{"formula": "hexagonal close-packed aluminium", "xc": "PW91", "calculated Eg [eV]": 0.00, "measured": "Al (Fm-3m): band gap 0 eV (a metal, no gap)"}
{"formula": "A-type scandium(III) oxide", "xc": "DFT (PBEsol)", "calculated lowest direct band-gap energy E_dir [eV]": 3.873, "measured": "Sc2O3 (Ia-3): band gap 6.0 eV (approximate)"}
{"formula": "GeSnO4", "sg": "Cmmm", "case": "(010) surface, 9.8 Å film", "xc": "DFT (PBE)", "remark": "doubtful: it includes the strain energy of another functional's geometry", "surface energy γ [J/m²]": 1.03}
{"formula": "tetragonal YScInN3", "sg": "I4mm", "xc": "PET-OMAD-S (machine-learned potential)", "Hill-averaged shear modulus GH [GPa]": 104.7, "isotropic Young's modulus in the Voigt–Reuss–Hill (VRH) scheme [GPa]": 260.5, "C11 [GPa]": 318.9, "C12 [GPa]": 73.50, "C13 [GPa]": 118.5, "C33 [GPa]": 264.7}
{"formula": "Al3Ga3As4P2", "sg": "Cm", "xc": "WC", "atomic volume [Å³/atom]": 22.3}
{"formula": "rhombohedral tungsten disulphide", "xc": "HSE06@PBE", "calculated Eg [eV]": 1.47, "measured": "optical gap 2.07 eV (3R)"}
{"formula": "Cd12S10TeSe", "sg": "P1", "xc": "PET-MAD-S 1.6 (machine-learned potential)", "atomic volume [Å³/atom]": 26.3}
{"formula": "alpha-germanium monoselenide", "sg": "Pnma", "case": "sheet, 2 layers", "xc": "rev-vdW-DF2", "ionisation energy [eV]": 4.70, "measured": "GeSe (orthorhombic layered, Pnma): ionisation energy 5.48 eV (XPS)"}
{"formula": "ScTiN2", "sg": "P4/mmm", "xc": "DFT (PBEsol)", "DOS within ~0.4 eV of EF [states/eV per atom]": 0.283}
{"formula": "monoclinic ordered Sc0.75In0.25N", "sg": "C2/m", "case": "Sn on the In site (SnIn), 1 in 4", "xc": "DFT (PBE)", "length of lattice vector a [angstrom]": 14.04, "cell length b [angstrom]": 3.228, "c-axis length [angstrom]": 10.64, "mean dopant-site bond length (CN = 6) [angstrom]": 2.256, "relative change in volume per atom [%]": -0.419}
{"formula": "Ge2SeTe", "sg": "P21/m", "case": "sheet, 1 layer", "xc": "rev-vdW-DF2", "electron affinity [eV]": 3.87}
{"formula": "trigonal LaYO3 (lanthanum yttriate)", "sg": "P3m1", "xc": "SevenNet-l3i5+D3(BJ) (machine-learned potential)", "E_f [eV per atom]": -3.53}
{"formula": "hexagonal ZrCo6Si5Ge", "sg": "P6mm", "xc": "WC", "alloy formation enthalpy from the P6/mmm parent compounds ZrCo6Ge6 and ZrCo6Si6 [meV atom⁻¹]": -8.344}
{"formula": "orthorhombic ordered Sn0.1Si0.4Ge0.5", "sg": "Imm2", "case": "neutral Sn antisite on the Ge site (SnGe) (site 1 of 5), 30-atom cell, from the pure elements", "xc": "DFT-LDA", "remark": "doubtful: it includes the strain energy of another functional's geometry", "E_f [eV]": 0.26}
{"formula": "brucite (H2MgO2)", "xc": "HSE06@PBE", "calculated largest Eg near the Fermi energy [eV]": 6.404, "calculated electronic gap between occupied and empty levels [eV]": 6.404}
{"formula": "diamond cubic elemental silicon", "sg": "Fd-3m", "xc": "DFT (PBEsol)", "atomic volume [Å³/atom]": 20.1, "measured": "volume 20.02 Å³/atom (diffraction)"}